First-principles data

| crystal | symmetry | case | experiment | theory | remark | highest optical phonon frequency at Γ [cm-1] |
|---|---|---|---|---|---|---|
| K2InBiBr6 | R3 | - | - | MACE-MPA-0 (machine-learned potential) | without LO-TO splitting | 141 |
| BaAu₄Sb₂ | R-3m | - | - | PET-MAD-S 1.6 (machine-learned potential) | without LO-TO splitting | 128 |
| Ca₂TiBiO₆ | R3 | - | - | MACE-MPA-0 (machine-learned potential) | without LO-TO splitting | 652 |
| La2TaN3O | Immm | - | - | MACE-MPA-0 (machine-learned potential) | without LO-TO splitting | 661 |
| LiTaSe₃ | Pnma | - | - | PBEsol | without LO-TO splitting | 424 |
| Sc2BC2 | I4/mmm | +1.5% biaxial strain in the (001) plane, other dimensions held | - | MACE-MPA-0 (machine-learned potential) | without LO-TO splitting | 1326 |
| HfZr₃CN₂ | Imm2 | - | - | PET-OMAD-S (machine-learned potential) | without LO-TO splitting | 568 |
| germanium carbide | P6₃/mmc | -3.6% uniaxial strain along [0001], other dimensions held | - | r2SCAN+rVV10 | without LO-TO splitting | 870 |
| InCdGaF₆ | P312 | - | - | PET-MAD-S 1.6 (machine-learned potential) | without LO-TO splitting | 503 |
| SrEuPd₂As₂ | Imm2 | - | - | MACE-MPA-0 (machine-learned potential) | without LO-TO splitting | 191 |
| IrHgS₄ | P2/m | - | - | PBEsol | without LO-TO splitting | 446 |
| antiperovskite La3InO | Pm-3m | - | - | MACE-MPA-0 (machine-learned potential) | without LO-TO splitting | 243 |
| Ti₆Ga₂S | Fm-3m | - | - | PBEsol | without LO-TO splitting | 507 |
| HfScCu₂Si₂ | P2₁/m | - | - | PET-OMAD-S (machine-learned potential) | without LO-TO splitting | 370 |
| FePtNi₁₄ | Amm2 | - | - | PBEsol | without LO-TO splitting | 316 |
| MnPt₅Co₆ | Cmmm | - | - | PET-OMat-S (machine-learned potential) | without LO-TO splitting | 262 |
| Ti₄FeC₂N₃ | R3m | - | - | PET-OMat-S (machine-learned potential) | without LO-TO splitting | 691 |
| Ni8Al | I4/mmm | - | - | PBEsol | without LO-TO splitting | 345 |
| Hf3CrN4 | R-3m | - | - | SevenNet-0 (machine-learned potential) | without LO-TO splitting | 590 |
| InYAl₂N₄ | P3m1 | -1.5% biaxial strain in the (0001) plane | - | PBEsol | without LO-TO splitting | 784 |
| zirconium germanate | Pmmm | - | ZrGeO4 (I41/a): highest zone-centre phonon = 802 cm⁻¹ (powder, Raman spectroscopy) | rigid-ion Morse (force field) | without LO-TO splitting | 1043 |
| FeNi₅ | P4/mmm | - | - | PBEsol | without LO-TO splitting | 299 |
| SbB₃N₄ | Cm | - | - | r2SCAN+rVV10 | without LO-TO splitting | 1407 |
| CsKIn₂O₂ | Cm | - | - | MACE-MPA-0 (machine-learned potential) | without LO-TO splitting | 318 |
| C₆H₉FO₄ | P2₁2₁2₁ | at 2 GPa | - | rVV10 | doubtful: the cell isn't fully relaxed; without LO-TO splitting | 3274 |
| LaYNi₄Ga₂ | P-6m2 | - | - | SevenNet-0 (machine-learned potential) | without LO-TO splitting | 219 |
| rhombohedral perovskite potassium niobate | - | +2% biaxial strain in the (10-10) plane, other dimensions held | unstrained KNbO3 (R3m): highest zone-centre phonon = 600 cm⁻¹ (A1(TO) frequency) | PBEsol | without LO-TO splitting | 586 |
| ScAl₂B₆ | P6/mmm | - | - | MACE-MPA-0 (machine-learned potential) | without LO-TO splitting | 816 |
| Cs₂La₂OSe₃ | P3m1 | - | - | r2SCAN | without LO-TO splitting | 307 |
| CdHgSSe | P3m1 | -0.8% biaxial strain in the (0001) plane | - | r2SCAN | without LO-TO splitting | 251 |
| Rb₂NaBi | P6₃/mmc | - | - | BEEF-vdW | doubtful: the result may have an error that comes from the set-up or the analysis; without LO-TO splitting | 162 |
| CaPbGe₂O₆ | Fm-3m | - | - | MACE-MPA-0 (machine-learned potential) | without LO-TO splitting | 721 |